Simulation summary

Q: What does PET-OMat-S (machine-learned potential) give for RuWNiAl intermetallic (F$\bar{4}$3m)?
A: The volume is 13.6 Å³ per atom.

Task: estimate the DFT (PBEsol) result for strontium zirconium titanium oxide (Sr$_2$ZrTiO$_6$) (Fm$\bar{3}$m).
Answer: volume 12.9 Å³ per atom

Task: estimate the MACE-MPA-0 (machine-learned potential) result for sodium lithium barium nitride (NaLiBa$_6$N$_2$) (P$\bar{6}$m2) (ε$_{biax}$ = +3% in the (0001) plane).
Answer: volume 45.6 Å³ per atom

Q: What does DFT (PBEsol) give for H$_4$FeO$_2$Cl$_2$ (C2/m) (ε$_{biax}$ = +0.5% in the (010) plane)?
A: The volume is 11.9 Å³ per atom.
Experimentally, unstrained H4FeO2Cl2 (C2/m) has a volume of 12.57 Å³/atom (diffraction).